Formula & Symmetry & Case & Functional & Remark & Result & lab value \\
\hline
3R-WS2 & R3m & sheet, 5 layers & HSE06 & - & calculated energy band gap 1.49 eV & WS2 (3-layer polytype, R3m): optical gap = 1.7 eV (nanostructure, 2 layers, photoluminescence) \\
scandium orthotantalate & C2/c, monoclinic & - & PBE & - & mean nearest-neighbour (NN) distance of tantalum for a coordination number of 4 1.924 angstrom & - \\
6R-PbI2 & R-3m & sheet, 1 layer & HSE06 & - & calculated direct band gap 3.671 eV & PbI2 (P63mc): optical gap = 2.58 eV (nanostructure, 3 layers, 3 nm, 4 K, exciton photoluminescence peak wavelength) \\
ordered W0.25Mo0.75S2 & P-6m2, hexagonal & neutral point defect W(Mo) (site 1 of 2), pure-element reservoirs, 48-atom supercell & PET-OMat-S (machine-learned potential) & doubtful: it includes the strain energy of another functional's geometry & formation enthalpy 0.20 eV & - \\
Cu2InAlO4 & P-3m1, trigonal & (10-10) facet, thickness t = 13.3 Å & PBE+D3(BJ) & - & calculated direct band gap 0.849 eV & - \\
Fe3Co & Pmma, orthorhombic & (100) facet, thickness t = 5.9 Å & PBEsol & - & net magnetization 2.40 μB per atom & - \\
magnesium tin nitride & R3m, rhombohedral & neutral point defect Va(N) (next to 1 Mg and 3 Sn), pure-element reservoirs, 28-atom supercell & SevenNet-l3i5 (machine-learned potential) & - & formation enthalpy 1.66 eV & - \\
Cd2ZnTe3 & P3m1 & (11-20) surface, 9.2 Å film & PBE & - & electron affinity 3.85 eV & - \\